Calculated properties

PBEsol gives TiTaNbC3 (P3m1) (on the lattice of VTaNbC3) an electronic density of states near the Fermi level (within about 0.2 eV) of 0.311 states/eV per atom.
PBE0@PBE predicts that Au2Rb5CsGe8 (Pmm2) (-2.4% biaxial strain in the (001) plane, other dimensions held) (remark: doubtful: the step to a band edge, which was taken from another method's bands, may not hold here) has a calculated minimum direct band gap of 2.076 eV.
PBE gives hcp Ru (P6_3/mmc) an electronic density of states near the Fermi level (within about 0.2 eV) of 0.839 states/eV per atom and a ⟨v_F⟩ of 6.305 10⁵ m/s.
LDA predicts that Sn2Cu3Ag3 (Pmm2) (+1.5% biaxial strain in the (001) plane, other dimensions held) has an electronic density of states near the Fermi level (within about 0.2 eV) of 0.266 states/eV per atom.
PET-MAD-S 1.6 (machine-learned potential) predicts that NbWO4 (I-4m2) has a min. optical phonon freq. at Γ (imag. as negative) of 117.7 1/cm.
r2SCAN gives AlGaAsSb (P3m1) (+1.6% uniaxial strain along [0001]) an energy difference ΔE with respect to the unstrained lattice of 2.614 meV atom⁻¹ and a uniaxial stress (+ tensile, − compressive) of 2.028 GPa.
r2SCAN predicts that TaAlO4 (Cmc2_1) (-0.75% biaxial strain in the (001) plane) (remark: doubtful) has a harmonic average of the effective mass of holes over crystal directions of 1.331 m_0.
WC predicts that cubic SrRuO3 (Pm-3m) has an electronic density of states at the Fermi level N(E_F) of 0.554 states/eV per atom, a spin polarisation in the vicinity of the Fermi level of 7.41 % and a highest spin magnetic moment among all atomic sites of 0.862 μB. Experiment gives SrRuO3 (Pnma) an ordered moment of 1.4 μB (for Ru, neutron powder diffraction).
PET-OMAD-S (machine-learned potential) predicts that zinc-blende CdTe (F-43m) (+2.4% biaxial strain in the (001) plane) has a volume of 34.7 Å³ per atom. When unstrained CdTe (F-43m) is measured, the volume is 34.01 Å³/atom (diffraction).
PBE predicts that orthorhombic NbKO3 has an E_f of -2.52 eV atom⁻¹. As measured, it has a formation enthalpy of -1336 kJ/mol, or -2.769 eV/atom (orthorhombic perovskite, powder, 298 K, oxide melt solution calorimetry with thermochemical cycle).
PBE+D4 predicts that CuS (P4_2/mmc) has a min. optical phonon freq. at Γ (imag. as negative) of 117.9 1/cm.
PBEsol predicts that TiSi (Cmmm) (+1.6% uniaxial strain along [001]) (remark: without LO-TO splitting) has a top zone-centre optical mode of 353 1/cm.
PET-MAD-S 1.6 (machine-learned potential) gives ordered W0.5Mo0.5O3 (P4/mmm) (at 5 GPa) a volume of 13.3 Å³ per atom.
revPBE predicts that Ge7C (P3m1) (remark: doubtful) has an electronic density of states near the Fermi level (within about 0.2 eV) of 0.073 states/eV per atom.
PBE gives Sn3Cu2Au (Cm) (-1.5% biaxial strain in the (001) plane) an electronic density of states near the Fermi level (within about 0.4 eV) of 0.375 states/eV per atom, an energy difference ΔE with respect to the unstrained lattice of 3.215 meV atom⁻¹ and a mean biaxial stress (tension positive) of -1.768 GPa.
PBEsol gives ordered Ta0.75Nb0.25Si (Pmmm) a volume of 16.7 Å³ per atom.